Computed values

r2SCAN meta-GGA run on orthorhombic Ba3Al2Si2 [#71] finished: atomic volume = 31.7 A^3/atom [measured: volume = 29.86 Å³/atom (diffraction)]
r²SCAN+rVV10 run on orthorhombic Cs2LiAlSb2 [#72] finished: atomic volume = 34.1 A^3/atom
DFT (PBE) run on orthorhombic LuTaO4 (lutetium tantalate) [#63] finished: atomic volume = 16.2 A^3/atom [measured: LuTaO4 (P2/c): volume = 11.92 Å³/atom (diffraction)]
r2SCAN meta-GGA run on monoclinic BaAlF5 (barium pentafluoroaluminate) [#4] finished: atomic volume = 13.3 A^3/atom [measured: BaAlF5 (P212121): volume = 13.55 Å³/atom (diffraction)]